compound	space group	system	method	calculated Eg (direct) [eV]	experimental value
BaCl2	P-62m	(10-10) surface, 20.7 Å film	PBE0@PBE	6.722	-
ordered InSe0.5S0.5	P-3m1	freestanding sheet, 3 monolayers	HSEsol	1.743	-
HfO2	P42/nmc	(100) surface, 3.6 Å film	GGA-PBE	3.986	bulk HfO2 (phase not stated): smallest direct gap = 5.9 eV
Sn2MgO3	Cmme	freestanding sheet, 1-layer	DFT-LDA	2.256	-
copper iodide	P3m1	freestanding sheet, 1-layer	DFT-LDA	1.953	bulk CuI (F-43m): band gap = 2.95 eV
bismuth selenoiodide	Pnma	-	HSE06 hybrid DFT	2.169	BiSeI (Pnma): smallest direct gap = 1.39 eV (film, room-temperature photoluminescence peak)
ordered Si0.5Ge0.5(100)	Pmna	4.0 Å thick hydrogen-passivated film	HSE06@PBE	2.705	-
tin dioxide	P3221	-	GGA-PBE	1.880	SnO2 (P42/mnm): band gap = 3.6 eV (n-type)
ordered In0.8Al0.2As	Cm	-	r2SCAN meta-GGA	0.314	-
WTeS	C2/m	freestanding sheet, 1-layer	HSE06@PBE	1.888	-
wurtzite cadmium sulphide(10-10)	P63mc	3.6 Å thick film	HSE06@PBE	2.875	bulk CdS (P63mc): band gap = 2.4 eV (295 K)
In3Ga3Se2Te4	Cm	freestanding sheet, 2 monolayers	r2SCAN+D3(BJ)	1.363	-
ordered Mg0.5Cd0.5F2	Cmmm	-	HSE06@PBE	6.521	-
Cd2SSe	R3m	(11-20) surface, 8.4 Å film	GGA-PBE	1.555	-
tetragonal silver indium selenide(110)	-	13.1 Å thick film	MS2	1.054	bulk AgInSe2 (chalcopyrite, I-42d): band gap = 1.24 eV (300 K)
TiSnS4	Imma	-	r2SCAN meta-GGA	0.182	-
ordered PbS0.5Se0.5	P3m1	-	GGA-PBE	1.274	PbS0.5Se0.5 (alloy, Fm-3m): band gap = 0.33 eV (300 K)
Sc2InN3(10-10)	P-3m1	11.2 Å thick film	HSE06 hybrid DFT	0.900	-
ordered Si0.5Sn0.5(110)	F-43m	4.3 Å thick hydrogen-passivated film	DFT-LDA	2.065	-
KYS2(11-20)	R-3m	4.1 Å thick film	r2SCAN meta-GGA	3.550	-
BiSbN2F2	C2/c	freestanding sheet, 1-layer	DFT-LDA	1.951	-
PbBrI	P3m1	-	HSE06@PBE	3.098	-
WMoS3Se	Cm	-	HSE06@PBE	1.956	-
ordered Mg0.5Cd0.5Te	R3m	-	DFT-LDA	0.997	-